First-principles data

## Be2Zn3CdSe2Te4 in C2
DFT-PBEsol results
cell volume per atom: 24.9 Å³ per atom

## Ge$_{3}$Si in No. 51, -1.5% biaxial strain in the (010) plane
PET-MAD-S 1.6 (machine-learned potential) results
cell volume per atom: 21.7 Å³ per atom

## Ta$_{5}$Rh in No. 123, -2% biaxial strain in the (001) plane
DFT-PBEsol results
cell volume per atom: 16.7 Å³ per atom

## RuSn2 in I4/mcm, +1.6% biaxial strain in the (100) plane
PET-OMat-S (machine-learned potential) results
cell volume per atom: 20.5 Å³ per atom
experimental value: unstrained RuSn2 (I4/mcm): volume 19.37 Å³/atom (diffraction)

## MgLaAgGe$_{2}$ in No. 22
DFT (LDA) results
cell volume per atom: 20.3 Å³ per atom

## HfSi in Cmcm
r²SCAN+SOC results
cell volume per atom: 16.8 Å³ per atom
experimental value: HfSi (Pnma): volume 16.97 Å³/atom (diffraction)

## SrMo$_{2}$Si$_{2}$C in No. 123
DFT (r2SCAN) results
cell volume per atom: 16.5 Å³ per atom

## CdHg$_{4}$STe$_{4}$ in No. 44
PET-MAD-S 1.6 (machine-learned potential) results
cell volume per atom: 33.4 Å³ per atom